* tetragonal Li6Ba2Au in P4mm, compare: mixture: DFT-PBE volume per atom (PBE) 29.10 Å³/atom, ΔEf (PBE) -0.150 eV atom⁻¹
* orthorhombic HfGeSi in Cmcm, compare: mixture: DFT-PBE volume per atom (PBE) 17.28 Å³/atom, ΔEf (PBE) -0.514 eV atom⁻¹
* cubic LiPtAl2 in Fm-3m, compare: mixture: DFT-PBE volume per atom (PBE) 14.11 Å³/atom, ΔEf (PBE) -0.822 eV atom⁻¹ [experiment: volume = 13.44 Å³/atom (diffraction)]
* rock-salt ScS in Fm-3m, compare: structure: DFT-PBE volume per atom (PBE) 17.75 Å³/atom, ΔEf (PBE) -1.889 eV atom⁻¹ [experiment: volume = 17.23 Å³/atom (diffraction), formation enthalpy = -413 kJ/mol (powder, 298 K, mass-loss Knudsen effusion)]
* B2 LuAu in Pm-3m, compare: structure: DFT-PBE volume per atom (PBE) 22.08 Å³/atom, ΔEf (PBE) -0.862 eV atom⁻¹ [experiment: volume = 21.35 Å³/atom (diffraction)]
* hexagonal SrNiSb in P-6m2, compare: mixture: DFT-PBE volume per atom (PBE) 25.73 Å³/atom, ΔEf (PBE) -0.643 eV atom⁻¹
* rock-salt ThC in Fm-3m, compare: elements: DFT-PBE volume per atom (PBE) 19.12 Å³/atom, ΔEf (PBE) -0.276 eV atom⁻¹ [experiment: formation enthalpy = -125.5 kJ/mol (cubic, 298 K)]
* triclinic Si8BAs in P1, compare: mixture: DFT-PBE volume per atom (PBE) 18.82 Å³/atom, ΔEf (PBE) 0.001 eV atom⁻¹
* rhombohedral SrAg4Sb2 in R-3m, compare: mixture: DFT-PBE volume per atom (PBE) 23.93 Å³/atom, ΔEf (PBE) -0.313 eV atom⁻¹ [experiment: volume = 23.19 Å³/atom (295 K, diffraction)]
* tetragonal Ni3CdZn2 in P4/mmm, compare: mixture: DFT-PBE volume per atom (PBE) 13.12 Å³/atom, ΔEf (PBE) -0.147 eV atom⁻¹
* monoclinic ThC4 in C2/m, compare: mixture: DFT-PBE volume per atom (PBE) 12.20 Å³/atom, ΔEf (PBE) -0.066 eV atom⁻¹
* IrSb in P63/mmc, compare: mixture: DFT-PBE volume per atom (PBE) 20.01 Å³/atom, ΔEf (PBE) -0.163 eV atom⁻¹
* trigonal YGeI in P-3m1, compare: mixture: DFT-PBE volume per atom (PBE) 32.68 Å³/atom, ΔEf (PBE) -0.992 eV atom⁻¹
* rhombohedral CaCu4P2 in R-3m, compare: structure: DFT-PBE volume per atom (PBE) 15.06 Å³/atom, ΔEf (PBE) -0.421 eV atom⁻¹
* orthorhombic SrPtGe in Pnma, compare: structure: DFT-PBE volume per atom (PBE) 22.06 Å³/atom, ΔEf (PBE) -0.789 eV atom⁻¹
* β-PdBi2, compare: structure: DFT-PBE volume per atom (PBE) 25.49 Å³/atom, ΔEf (PBE) -0.211 eV atom⁻¹ [experiment: volume = 24.46 Å³/atom (diffraction)]
* monoclinic Co2CrO6 in C2/m, compare: mixture: DFT-PBE volume per atom (PBE) 9.53 Å³/atom, ΔEf (PBE) -1.260 eV atom⁻¹, maximum atomic magnetic moment (PBE) 1.39 μB
* monoclinic Li3(N3)Cl2 in C2/m, compare: mixture: DFT-PBE volume per atom (PBE) 14.58 Å³/atom, ΔEf (PBE) -0.966 eV atom⁻¹
* cubic MgAuIn in F-43m, compare: mixture: DFT-PBE volume per atom (PBE) 23.18 Å³/atom, ΔEf (PBE) -0.408 eV atom⁻¹
* monoclinic LaB3O6 in C2/c, compare: structure: DFT-PBE volume per atom (PBE) 10.83 Å³/atom, ΔEf (PBE) -2.754 eV atom⁻¹ [experiment: volume = 10.60 Å³/atom (diffraction)]
* tetragonal CaAl2S4 in I-4, compare: structure: DFT-PBE volume per atom (PBE) 23.83 Å³/atom, ΔEf (PBE) -1.381 eV atom⁻¹
* rhombohedral HfMo8Ga in R-3m, compare: mixture: DFT-PBE volume per atom (PBE) 16.13 Å³/atom, ΔEf (PBE) -0.042 eV atom⁻¹
* orthorhombic MgTeO4 in Cmmm, compare: structure: DFT-PBE volume per atom (PBE) 11.63 Å³/atom, ΔEf (PBE) -1.541 eV atom⁻¹